Calculated properties

Task: estimate the DFT-LDA result for Ag1 Cr1 Se1 Te1 (Cm, #8).
Answer: lattice constant a 6.535 Å, lattice constant b 3.773 Å, lattice constant c 7.347 Å, density 7.035 g/cm³, mean distance to the nearest neighbour 2.590 Å and mean distance from Se to its 6 nearest neighbours 2.616 Å

Q: What does DFT (PBE) give for pyrite-type PdSe2?
A: The lattice constant a is 6.269 Å.

Task: estimate the PBE+D3(BJ) result for 2H-PbI2 (P-3m1, #164).
Answer: lattice constant a 4.556 Å, lattice constant c 6.973 Å, density 6.108 g/cm³, mean distance to the nearest neighbour 3.238 Å and mean spacing of the layers 6.973 Å
Experiment gives it a = 4.56 Å (trigonal, quoted experimental value) and a density of 6.2 g/cm³ (hexagonal, layered).

Task: estimate the DFT (PBEsol) result for ordered Hg0.4Zn0.6S0.4Se0.6 (Cm, #8).
Answer: lattice constant a 6.986 Å, lattice constant b 4.034 Å and lattice constant c 16.91 Å

Q: What does DFT (PBE) give for KMn2As2 (I4/mmm)?
A: The lattice constant a is 3.949 Å and the lattice constant c is 14.14 Å.

Task: estimate the DFT (PBE) result for Cl3 Li1 Sn1 (R3c, #161).
Answer: lattice constant a 7.010 Å and lattice constant c 18.45 Å

Task: estimate the DFT (PBE) result for a Ge-on-P substitution (site 1 of 4) in ordered AlP0.8As0.2 (R3m, #160) (1 of 12 replaced).
Answer: lattice constant a 3.943 Å, lattice constant c 48.29 Å, mean distance from the doped site to its 4 nearest neighbours 2.466 Å and change in volume per atom 1.137 %

Task: estimate the DFT (PBEsol) result for L12 NiPt3 (Pm-3m, #221).
Answer: lattice constant a 3.825 Å

Q: What does r2SCAN meta-GGA give for NiFeSb (R3m)?
A: The lattice constant a is 4.084 Å and the lattice constant c is 10.27 Å.

Q: What does r2SCAN meta-GGA give for a Zn-on-Mg substitution in cubic perovskite KMgF3 (1 of 8 replaced)?
A: The lattice constant a is 3.989 Å, the mean distance from the doped site to its 6 nearest neighbours is 2.020 Å and the change in volume per atom is 0.645 %.

Q: What does r2SCAN meta-GGA give for Co3 Ir1 Si4 (R3, #146)?
A: The lattice constant a is 6.339 Å and the lattice constant c is 7.794 Å.

Q: What does DFT (PBEsol) give for a (110)-oriented film of Fe1 Pt1 (thickness ≈ 11 Å, indexed as {100} in the underlying cubic cell)?
A: The lattice constant a is 3.721 Å, the lattice constant b is 3.794 Å, the mean distance to the nearest neighbour is 2.619 Å and the height between the outermost atoms is 9.430 Å.